DFT results

formula	symmetry	case	lab value	method	remark	result
delta-YH2	-	-	-	MS2	-	density of states within about 0.2 eV of the Fermi energy 0.219 states/eV per atom; average electron speed at the Fermi level 6.606 10⁵ m/s
Nb5C2N3	R-3m	-	-	DFT (r2SCAN)	doubtful	density of states within about 0.2 eV of the Fermi energy 0.385 states/eV per atom
YCl	-	2D slab, under an in-plane biaxial strain of +2.4%	-	rSCAN	-	density of states within about 0.2 eV of the Fermi energy 1.784 states/eV per atom; energy difference ΔE with respect to the unstrained lattice 5.251 meV per atom; average in-plane stress (tensile positive) 1.411 N/m
antiperovskite MgCNi3	-	-	-	DFT-LDA	-	density of states within about 0.2 eV of the Fermi energy 0.848 states/eV per atom; Hill shear modulus 68.47 GPa; polycrystalline Young's modulus (Hill) 185.5 GPa; elastic constant C11 386.0 GPa; elastic constant C12 125.6 GPa; elastic constant C44 43.19 GPa
Ti3HfCN3	R3m	+4.5% biaxial strain in the (0001) plane, other dimensions held	-	DFT (PBEsol)	-	density of states within about 0.2 eV of the Fermi energy 0.393 states/eV per atom; energy difference ΔE with respect to the unstrained lattice 75.09 meV per atom; average in-plane stress (tensile positive) 24.15 GPa
Ba2OsAlO6	Fm-3m	-	-	LAK	not the ground state; doubtful: a missing or small moment may come from starting with too little spin, or none	density of states within about 0.2 eV of the Fermi energy 0.777 states/eV per atom; maximum site-projected spin moment 0.001 μB
Nb2WMo2	C2/m	uniaxially strained by +2.4% along [010]	-	PW91	-	density of states within about 0.2 eV of the Fermi energy 0.540 states/eV per atom
Pb2Si	Imm2	uniaxially strained by +0.75% along [100]	-	DFT (r2SCAN)	-	density of states within about 0.2 eV of the Fermi energy 0.170 states/eV per atom; energy difference ΔE with respect to the unstrained lattice 0.208 meV per atom; σ (uniaxial, tension positive) 0.338 GPa
MnB2	P6/mmm	ε_biax = -1.2% in the (11-20) plane	unstrained MnB2 (P6/mmm): ordered moment 2.6 μB (powder, for Mn, neutron diffraction)	optB88-vdW	not the ground state	density of states within about 0.2 eV of the Fermi energy 0.320 states/eV per atom; average electron speed at the Fermi level 4.835 10⁵ m/s; DOS spin polarization near EF 0.08 %; maximum site-projected spin moment 1.766 μB
hexagonal close-packed Pd	-	-	-	PW91	doubtful: the average over energy may be far from the value at the Fermi level itself, and can even change the other way	density of states within about 0.2 eV of the Fermi energy 2.388 states/eV per atom
MoCo2Al	Fm-3m	+3% uniaxial strain along [001]	-	DFT (r2SCAN)	-	density of states within about 0.2 eV of the Fermi energy 0.539 states/eV per atom; average electron speed at the Fermi level 3.219 10⁵ m/s; DOS spin polarization near EF 91.77 %; maximum site-projected spin moment 1.318 μB
HfZrTa2Si4	Pmmm	-	-	DFT (PBEsol)	-	density of states within about 0.2 eV of the Fermi energy 0.453 states/eV per atom
CuSbF2Br2	P4mm	-	-	PBE+D3(BJ)	-	density of states within about 0.2 eV of the Fermi energy 0.117 states/eV per atom
LaB6	Pm-3m	at 8 GPa	-	rSCAN	-	density of states within about 0.2 eV of the Fermi energy 0.117 states/eV per atom
Ba2TiTaO6	P4/mmm	+2.4% uniaxial deformation along [001], cell otherwise fixed	-	DFT (PBE)	-	density of states within about 0.2 eV of the Fermi energy 0.250 states/eV per atom
GeSi2C2Sn	P3m1	-	-	rev-vdW-DF2	-	density of states within about 0.2 eV of the Fermi energy 0.306 states/eV per atom
SnGeS2Te2	Pm	at 4.5 GPa	-	PBE+D3(BJ)	-	density of states within about 0.2 eV of the Fermi energy 0.426 states/eV per atom
B2 RuAl	Pm-3m	under biaxial strain of +1.5% in the (111) plane, other dimensions fixed	-	AM05	-	density of states within about 0.2 eV of the Fermi energy 0.808 states/eV per atom; average electron speed at the Fermi level 5.483 10⁵ m/s; energy difference ΔE with respect to the unstrained lattice 9.728 meV per atom; average in-plane stress (tensile positive) 7.433 GPa
GeHfCSn	R3m	at 2 GPa	-	DFT (PBEsol)	-	density of states within about 0.2 eV of the Fermi energy 0.395 states/eV per atom; average electron speed at the Fermi level 7.226 10⁵ m/s
CaMn2PAs	I4mm	-	-	DFT-LDA	-	density of states within about 0.2 eV of the Fermi energy 0.697 states/eV per atom; DOS spin polarization near EF -32.74 %; maximum site-projected spin moment 1.419 μB
Fe3PtNi3	R3m	ε_biax = -1.2% in the (0001) plane	-	DFT (PBE)	-	density of states within about 0.2 eV of the Fermi energy 0.921 states/eV per atom; DOS spin polarization near EF -62.75 %; maximum site-projected spin moment 2.737 μB; average in-plane stress (tensile positive) -4.865 GPa
InBP2	P3m1	+3% uniaxial deformation along [0001], cell otherwise fixed	-	DFT (PBEsol)	-	density of states within about 0.2 eV of the Fermi energy 0.186 states/eV per atom; average electron speed at the Fermi level 4.124 10⁵ m/s; energy difference ΔE with respect to the unstrained lattice 11.94 meV per atom; σ (uniaxial, tension positive) 6.847 GPa
TaCo2	Fd-3m	in the TaRu2 lattice	-	DFT (PBE)	-	density of states within about 0.2 eV of the Fermi energy 1.980 states/eV per atom; DOS spin polarization near EF -15.40 %; maximum site-projected spin moment 1.264 μB
Sr2HfTaO6	I4/m	-	-	DFT (PBE)	-	density of states within about 0.2 eV of the Fermi energy 0.214 states/eV per atom
ZrZnP	P-62m	-	-	PBE+rVV10L	-	density of states within about 0.2 eV of the Fermi energy 0.584 states/eV per atom
NbGa2	P6/mmm	-	-	revPBE	-	density of states within about 0.2 eV of the Fermi energy 0.550 states/eV per atom; average electron speed at the Fermi level 4.231 10⁵ m/s
CaCuO2	P4/mmm	-	-	DFT-LDA	-	density of states within about 0.2 eV of the Fermi energy 0.186 states/eV per atom; average electron speed at the Fermi level 6.433 10⁵ m/s
BiFeO3	R3c	ε_biax = +1% in the (0001) plane	unstrained BiFeO3 (perovskite, R3c): ordered moment 3.7 μB (for Fe, neutron diffraction)	DFT (PBEsol)	not the ground state	density of states within about 0.2 eV of the Fermi energy 0.615 states/eV per atom; DOS spin polarization near EF -61.61 %; maximum site-projected spin moment 2.859 μB; energy difference ΔE with respect to the unstrained lattice 1.661 meV per atom; average in-plane stress (tensile positive) 2.513 GPa
γ-TiAl	P4/mmm	-	-	DFT (PBE)	-	density of states within about 0.2 eV of the Fermi energy 0.875 states/eV per atom; average electron speed at the Fermi level 3.772 10⁵ m/s
full-Heusler Ni2MnSn	-	-	-	DFT (r2SCAN)	-	density of states within about 0.2 eV of the Fermi energy 0.520 states/eV per atom; average electron speed at the Fermi level 5.694 10⁵ m/s; DOS spin polarization near EF -25.02 %; maximum site-projected spin moment 3.888 μB
ZrTiVN	P-6m2	-	-	DFT (PBE)	-	density of states within about 0.2 eV of the Fermi energy 1.137 states/eV per atom
TiTaN2	P4/mmm	ε_biax = +2% in the (001) plane	-	DFT (PBEsol)	-	density of states within about 0.2 eV of the Fermi energy 0.459 states/eV per atom; average in-plane stress (tensile positive) 14.20 GPa